First-principles data

In experiments on Cu2CdGeS4 (Pmn21), the volume is 19.85 Å³/atom (diffraction). When wurtzite-stannite Cu2CdGeS4 (Pmn21) is calculated with PBE+D3, the volume is 19.6 Å³/atom.
Experiment gives LiOH (P4/nmm) a volume of 9.08 Å³/atom (diffraction). When LiOH (lithium hydroxide) (P4/nmm) is calculated with PET-OMat (a learned potential that was trained on PBE), at its own relaxed structure and not DFT's, the volume is 9.5 Å³/atom.